First-principles data

According to HISS+SOC, CsCP in R3m has a calculated band gap of 4.82 eV. At the LDA level, TaAlRu4 in F-43m shows a calculated band gap of 0.00 eV. According to HSE06, RbAgC2 in P4/mmm (at the lattice parameters of KAgC2) has a calculated band gap of 3.46 eV. According to LDA (VWN), spinel CdIn2O4 in Fd-3m (under biaxial strain of +1.2% in the (111) plane) has a calculated band gap of 0.85 eV. According to DD-r2SCANH, calcite-type MgCO3 (under 15 GPa pressure) has a calculated band gap of 9.53 eV. According to LDA, MgScYAl in F-43m has a calculated band gap of 0.00 eV. At the r2SCAN+D3(BJ)-ATM level, Zr2SnS2Se4 in P3m1 shows a calculated band gap of 0.62 eV. According to AM05, CaAl2Si2O8 in P-3 has a calculated band gap of 4.95 eV. At the PBEsol+D3(BJ) level, chalcopyrite AgAlTe2 (under 8 GPa pressure) shows a calculated band gap of 1.50 eV. In the lab, AgAlTe2 (I-42d) at ambient pressure shows a band gap of 2.27 eV (300 K, room-temperature measurement quoted from Tell et al.). At the PBE0 level, Ba2ZnTe2F2 in P-4m2 shows a calculated band gap of 3.08 eV. At the r2SCAN+D3(BJ) level, BiSBr in P63mc shows a calculated band gap of 1.99 eV. When BiSBr (SbSI type, Pnma) is measured, the band gap is 1.88 eV. At the LDA level, NbWMoS6 in Cm shows a calculated band gap of 0.00 eV. According to GW (G0W0 from r2SCAN), Ba2AuAs in R3m has a calculated band gap of 1.15 eV. According to HISS+SOC, Sr5CaAs4P2 in Amm2 has a calculated band gap of 0.94 eV. According to HSE06, LaCuO in P4/nmm (on the lattice of LaAuO) has a calculated band gap of 0.00 eV. According to OFR2, TaNiAl in P-6m2 (on the lattice of TaNiGa) has a calculated band gap of 0.00 eV. According to HSE06, SrCaSi in P42/mmc has a calculated band gap of 0.62 eV. According to HISS, Ni3Pd in Pm-3m (at the lattice parameters of Ni3Fe) has a calculated band gap of 0.00 eV. At the HSE06 level, SnS2 in Fd-3m shows a calculated band gap of 2.08 eV. Measurements on SnS2 (P-3m1) find a band gap of 2.28 eV (single crystal, p-type, halogen-free vapor transport, 5% excess sulfur). At the HISS level, MgZn4S4Se in R3m shows a calculated band gap of 3.43 eV. At the HSE06 level, MnS in Cmc21 (at the lattice parameters of MnSe) shows a calculated band gap of 3.33 eV. According to r2SCAN, Ca4As2HBr in R-3m has a calculated band gap of 1.77 eV. At the rSCAN level, MgZn3TeSe3 in Pm shows a calculated band gap of 1.61 eV. At the HSE06 level, Mg3HgS3Te in Pmm2 shows a calculated band gap of 1.56 eV.